First-principles data

* C₅H₅Cl₂N₃ (Iba2): r2SCAN+rVV10 volume 10.8 Å³ per atom [observed: volume 11.09 Å³/atom (103 K, diffraction)]
* Na₃MnAs₂ (Ibam): r²SCAN volume 23.9 Å³ per atom
* La₃CoAl₃Ge₂ (P6̄2m): r²SCAN volume 22.2 Å³ per atom
* TiWMn2 (Fm-3m): r²SCAN volume 13.0 Å³ per atom